Q: What does derived from harmonic phonons (r2SCAN+U, with PBEsol+U's Born charges) give for ZnFe6O7 in R-3?
A: The volumetric specific heat at 298 K from r2SCAN+U harmonic phonons is 3.41 MJ/(m³·K).

Task: estimate the r2SCAN+rVV10 result for ZnAl2GeN4 in Pmn21.
Answer: formation energy from the elements -1.04 eV per atom

Task: estimate the r2SCAN+rVV10 result for Tl2I3Br in I4mm.
Answer: static relative permittivity 19.6

Q: What does DFT (r2SCAN) give for ReSiP in I4mm?
A: The formation energy from the elements is 0.18 eV per atom.

Q: What does DFT (r2SCAN) give for BaCaNb4O8 in P21/m?
A: The net magnetic moment μ is 0.00 μB/atom.

Q: What does r2SCAN+rVV10 give for SrHgCl4 in I-42m?
A: The formation energy from the elements is -1.80 eV per atom.

Q: What does DFT (r2SCAN) give for Rb4WO5 in C2 (remark: without LO-TO splitting)?
A: The ω_max(Γ) is 826 cm⁻¹.

Q: What does r2SCAN+rVV10 give for CsCl-type thallium(I) bromide?
A: The mean atomic volume is 30.7 Å³/atom.
When it is measured, the volume is 31.52 Å³/atom (diffraction).

Task: estimate the DFT (r2SCAN) result for Y2BeMoO7 in Cm.
Answer: mass per unit volume 4.36 g/cc, energy above the lowest-energy combination of other phases 196 meV atom⁻¹ and cohesive energy (E_coh) 6.39 eV per atom

Q: What does r2SCAN+rVV10 give for Sr3Sc2O5I2 in I213?
A: The net magnetic moment μ is 0.00 μB/atom.

Task: estimate the DFT (r2SCAN) result for CsYO2 in I-42d (remark: without LO-TO splitting).
Answer: ω_max(Γ) 679 cm⁻¹

Q: What does DFT (r2SCAN) give for SrCaPd2H4 in P4mm?
A: The mass per unit volume is 5.42 g/cc, the energy above the lowest-energy combination of other phases is 25 meV atom⁻¹, the cohesive energy (E_coh) is 3.28 eV per atom and the total DOS at the Fermi energy is 0.21 per eV per atom.

Q: What does hybrid DFT (HSE06) give for LiSiON in Pca21?
A: The computed energy band gap is 7.21 eV.

Task: estimate the DFT (r2SCAN) result for Na2CuAs in Cmcm.
Answer: computed Kane energy at the minimum direct band gap 0.65 eV

Task: estimate the r2SCAN+rVV10 result for TlPbTe2F2 in P4mm.
Answer: mean atomic volume 27.0 Å³/atom

Q: What does DFT (r2SCAN) give for Mg4O3(CN2) in R-3m?
A: The mean atomic volume is 9.7 Å³/atom.